First-principles data

DFT (r2SCAN) predicts that Hf2Rh5Ir [Pbam] has an Ir quadrupolar coupling magnitude of 143 MHz and a highest-frequency Ir NQR line of 71.7 MHz.
r²SCAN+SOC predicts that PdV4Te8 [R-3m] has an orbital magnetic moment of palladium with spins along the a axis of 0.048 Bohr magnetons.
DFT (r2SCAN) predicts that La4Os6O19 [I23] has an Os quadrupolar coupling magnitude of 418 MHz and a highest-frequency Os NQR line of 235 MHz.
r²SCAN with HSE06 band edges predicts that a Ge_{Ga} center in GaN (under the most favorable growth conditions for the defect) (remark: further charges may be stable) has a defect formation energy with E_F halfway between the VBM and CBM of 0.18 eV.
r²SCAN+SOC gives MnInCrO4 [Imma] an orbital contribution to the Cr magnetic moment with spins oriented along [0 1 −0.34] of -0.025 Bohr magnetons.
G₀W₀@PBE predicts that PbVO3Cl [Pnma] (structure relaxed with r2SCAN+rVV10) has a theoretical smallest direct band-gap energy E_g,dir of 3.71 eV. Experiment gives it a band gap of 2.25 eV (powder, diffuse reflectance).
r²SCAN+SOC predicts that ZrTi3Sb2 [Pmc21] has a MAE per unit volume of 0.17 MJ/m³ and a magnetocrystalline anisotropy energy of 0.040 meV per magnetic atom.
DFT (r2SCAN) predicts that Mo2Rh5Pt [Amm2] has a zz component of the Pt electric-field-gradient tensor in its principal axis system of 2.09 ×10²¹ V/m² and a platinum electric field gradient (EFG) asymmetry parameter of 0.92.
HSE06+SOC gives In0.5Al0.5As0.3125P0.6875/Ge on MgS(110) (remark: this method failed a lab check: barrier for electrons) a CBO (Ge relative to In0.5Al0.5As0.3125P0.6875) of -0.186 eV.
r²SCAN with HSE06 band edges gives Ba on Ag's site in BaAg2PdF6 [C2/m] (in the growth that favours it most) (remark: further charges may be stable) a ΔE_f(q = +1) with the Fermi energy at the VBM of 0.13 eV and a ΔE_f(q = 0) with the Fermi energy at the VBM of 1.86 eV.
DFT (r2SCAN) gives Ac3MnAlS7 [P63] a mean-field ordering temperature of 322 K, a Curie–Weiss temperature of -325 K, a bandwidth of the spin-wave dispersion of 34 meV, a spin-wave velocity along the fastest direction of 16 km/s and a magnon velocity (minimum) of 0.60 km/s.
r²SCAN with HSE06 band edges gives a W_{Ta} center in Sr2ScTaO6 [P21/c] (remark: further charges may be stable) a (+/0) charge transition level above the VBM of 4.06 eV, a (+/0) charge transition level below the CBM of 1.04 eV, a (0/-) charge transition level above the VBM of 4.42 eV, a (0/-) charge transition level below the CBM of 0.68 eV, a (-/2-) charge transition level above the VBM of 4.79 eV and a (-/2-) charge transition level below the CBM of 0.31 eV.
r²SCAN+SOC gives electrons as charge carriers in Ba(SCN)Cl [P21/m] a highest power factor normalised by the relaxation time at 600 K of 22 ×10¹⁰ W/(m K² s) and a highest power factor normalised by the relaxation time at 900 K of 28 ×10¹⁰ W/(m K² s).
r²SCAN+SOC predicts that Cr4MnGa [C2/m] has an orbital contribution to the Mn magnetic moment with spins oriented along [0.18 0 1] of 0.009 Bohr magnetons and an orbital contribution to the Mn magnetic moment with spins oriented along [1 0 0.54] of 0.008 Bohr magnetons.
DFT (r2SCAN) predicts that La4NiCu3 [Pmm2] has a net magnetization of 0.003 T and a spin polarisation P(E_F) of 0.0 %.
DFT (r2SCAN) gives the 197Au Mössbauer spectrum of CaY2CuAu2In3 [Amm2] a gold quadrupole splitting Δ of 2.58 mm/s, a zz component of the Au electric-field-gradient tensor in its principal axis system of 24.1 ×10²¹ V/m² and a gold electric field gradient (EFG) asymmetry parameter of 0.24.
DFT (r2SCAN) predicts that Mg4P6N12Te [I-43m] (absolute temperature 600 K) has a lattice thermal conductivity (k_L) of 10 W/(m·K), a κ_L at 100 nm grain size of 5.6 W/(m·K) and a phononic thermal diffusivity of 3.9 mm²/s.
DFT (r2SCAN) predicts that the 193Ir Mössbauer spectrum of Y3IrPt2In2Sn [Amm2] has an iridium quadrupole splitting Δ of 2.77 mm/s, a zz component of the Ir electric-field-gradient tensor in its principal axis system of 17.9 ×10²¹ V/m² and an iridium electric field gradient (EFG) asymmetry parameter of 0.03.
DFT (r2SCAN) gives V4GaPN2 [P-6m2] a Curie–Weiss temperature of 56 K.
DFT (r2SCAN) predicts that K2IrCl5·H2O [Pnma] has a zz component of the Ir electric-field-gradient tensor in its principal axis system of -2.84 ×10²¹ V/m² and an iridium electric field gradient (EFG) asymmetry parameter of 0.94.
DFT (r2SCAN) predicts that Ca4Ta6O19 [I23] has a per-axis rms displacement of Ca atoms from equilibrium at 0 K of 0.056 Å, a per-axis rms displacement of Ta atoms from equilibrium at 0 K of 0.032 Å and a per-axis rms displacement of O atoms from equilibrium at 0 K of 0.057 Å.
r²SCAN+rVV10 predicts that cubic C(111) on top of layered LiNbO2(0001) has a work of separation per unit area of 0.83 J/m^2 and a minimum distance across the interface d_min of 2.22 Å.
DFT (r2SCAN) gives CaPtZn2Si [Imm2] a zz component of the Pt electric-field-gradient tensor in its principal axis system of -4.94 ×10²¹ V/m² and a platinum electric field gradient (EFG) asymmetry parameter of 0.96.
DFT (r2SCAN) gives the 193Ir Mössbauer spectrum of CoRh2Ir2 [Immm] an iridium quadrupole splitting Δ of -0.99 mm/s, a zz component of the Ir electric-field-gradient tensor in its principal axis system of -6.17 ×10²¹ V/m² and an iridium electric field gradient (EFG) asymmetry parameter of 0.48.
r²SCAN+rVV10 predicts that BiSbSeBr [R-3m] has a total DOS at the Fermi energy calculated with SOC of 0.10 per eV per atom.
r²SCAN+rVV10 shifted to the HSE06 gap gives α-TcCl3 a Δn(589 nm) of 0.328.
r²SCAN+SOC gives ScNbFe [Amm2] a MAE per unit volume of 0.040 MJ/m³ and a magnetocrystalline anisotropy energy of 0.013 meV per magnetic atom.
DFT (r2SCAN) predicts that the 197Au Mössbauer spectrum of PdAuZn6 [P4/mmm] has a gold quadrupole splitting Δ of 0.05 mm/s.
r²SCAN with HSE06 band edges gives a B_{i} center in delta-BiB3O6 (under the most favorable growth conditions for the defect) (remark: further charges may be stable) a ΔE_f(q = +3) with the Fermi energy at the VBM of -5.34 eV, a ΔE_f(q = +2) with the Fermi energy at the VBM of -2.14 eV, a ΔE_f(q = +1) with the Fermi energy at the VBM of 0.95 eV, a ΔE_f(q = 0) with the Fermi energy at the VBM of 5.70 eV and a ΔE_f(q = -1) with the Fermi energy at the VBM of 11.01 eV.
DFT (r2SCAN) predicts that NbAg2Au8 [C2/m] has a silver electric field gradient (EFG) asymmetry parameter of 0.29.
r²SCAN+SOC gives MoCr3Ga2C2 [P3m1] a MAE per unit volume of -0.16 MJ/m³ and a magnetocrystalline anisotropy energy of -0.032 meV per magnetic atom.
HSE06+SOC gives positive charge carriers (holes) in ZnV2O2F8 [P-1] (remark: The holes are so heavy that they may hop rather than move in bands, which the calculation assumes) a highest power factor normalised by the relaxation time at 300 K of 9.7 ×10¹⁰ W/(m K² s), a highest power factor normalised by the relaxation time at 600 K of 9.3 ×10¹⁰ W/(m K² s) and a highest power factor normalised by the relaxation time at 900 K of 8.6 ×10¹⁰ W/(m K² s).